Within PBEsol, VTiSiN (R3m, No. 160) (under 1.5 GPa pressure) is found to have a mean atomic volume of 12 Å^3/atom.
MnFeCo2 (Imm2) (-1.2% biaxial strain in the (001) plane) was studied in PET-OMat-S (machine-learned potential), where its E_strained − E_unstrained equals 3.599 meV atom⁻¹ and its direction-averaged in-plane stress σ_ip (positive for tension) equals -4.237 GPa.
Within PBEsol, MgAg (R3̄m, No. 166) is found to have an electronic density of states near the Fermi level (within about 0.2 eV) of 0.320 states/eV per atom.
Within LDA, Hf₂Nb₂Mo₂C₅ (Cm, No. 8) (-1.6% biaxial strain parallel to (001)) is found to have an electronic density of states near the Fermi level (within about 0.4 eV) of 0.351 states/eV per atom.
MoP (I4₁md, No. 109) was studied in PBE, where its mean atomic volume equals 15 Å^3/atom. When MoP (P-6m2) is measured, the volume is 14.35 Å³/atom (diffraction).
ZrPb3S4Se4 (P3m1) was studied in PBE, where its electronic density of states near the Fermi level (within about 0.4 eV) equals 0.407 states/eV per atom.
GaAlN2 (Cm) was studied in PET-OMAD-S (machine-learned potential), where its mean atomic volume equals 11 Å^3/atom.
Within PBEsol, EuGeN₂ (P3m1, No. 156) (+2% (0001) biaxial strain, out-of-plane dimension fixed) is found to have a mean distance to the closest neighbouring atom of 2.007 angstrom, a smallest first-neighbour distance of europium of 2.273 angstrom and a longest Eu bond length in the first coordination shell of 2.519 angstrom.
Within mBJ, Mg₃Ti₂O₇ (Cmc2₁, No. 36) is found to have a calculated minimum direct band gap of 3.925 eV.
Pb₂SiGe₃ (P3m1, No. 156) was studied in PBE, where its ΔH_f equals 0.2 eV/atom.
Within PBE+U, Mn₂NiO₃ (P3̄m1, No. 164) is found to have a net magnetization of 0.0 μB/atom.
Within PBEsol, D019 YAl₃ (-1.2% biaxial strain parallel to (0001)) is found to have a minimum optical phonon frequency ω_min at the Γ point (imaginary modes negative) of 132.0 cm⁻¹.
Within revPBE, a sheet of Ga2TeSe (+2% biaxial strain in its plane) is found to have an E_strained − E_unstrained of 6.675 meV atom⁻¹ and a mean normal membrane stress (tension positive) of 1.306 N/m.
hexagonal WSi2 (P6222) (-1.2% biaxial strain in the (0001) plane) was studied in PET-OMat-S (machine-learned potential), where its mean atomic volume equals 13 Å^3/atom. In experiments on unstrained WSi2 (I4/mmm), the volume is 13.48 Å³/atom (diffraction).
Within PBE, Tl2MnCoBr6 (P-3m1) (+2.25% biaxial strain in the (0001) plane) is found to have a net magnetization of 0.8 μB/atom.
Hf₃Ge₃N₈ (R3, No. 146) was studied in PET-OMat-S (machine-learned potential) (remark: without LO-TO splitting), where its top zone-centre optical mode equals 820 cm⁻¹.
Within PBEsol, Pt₄SiGe₃ (Pm, No. 6) is found to have an electronic density of states near the Fermi level (within about 0.2 eV) of 0.243 states/eV per atom.
NaMnH₃ (Pm3̄m, No. 221) (-1.5% biaxial strain parallel to (111)) was studied in HSE06 (remark: not the ground state), where its calculated E_gap equals 2.4 eV.
Within PBEsol, FeTaO₂Te₂ (P2/m, No. 10) is found to have an average distance from the Te site to its 3 nearest neighbors of 2.711 angstrom.
Na₂SrSnO₄ (P6̄m2, No. 187) was studied in GLLB-SC, where its electron band mass equals 0.62 m₀.
Within r2SCAN, Pd (Fm-3m) is found to have an elastic constant C44 of 63.54 GPa, an isotropic Poisson ratio (VRH) of 0.393, a polycrystalline P-wave velocity of 4.534 km/s, a v_t (polycrystal) of 1.900 km/s and a Θ_D (elastic) of 259.5 K. Measurements on it find a C44 of 71.73 GPa (fcc, single crystal, 300 K, adiabatic), a Poisson's ratio of 0.39 (fcc, 298 K, annealed), a longitudinal speed of sound of 4540 m/s (fcc, 293 K), a transverse speed of sound of 1900 m/s, or 1.9 km/s (fcc) and a Debye temperature of 275 K (fcc, calorimetric, approximate).
Within PBE, Li4SiO4 (Cmcm) is found to have an electron band mass of 0.62 m₀.
Ge3Si (P63mc) was studied in HSE06, where its calculated minimum direct band gap equals 0.893 eV.
PtTe₂ (P3̄m1, No. 164) was studied in PBE+D3(BJ), where its mean atomic volume equals 24 Å^3/atom. Experimentally, PtTe2 (P-3m1) has a volume of 24.43 Å³/atom (diffraction).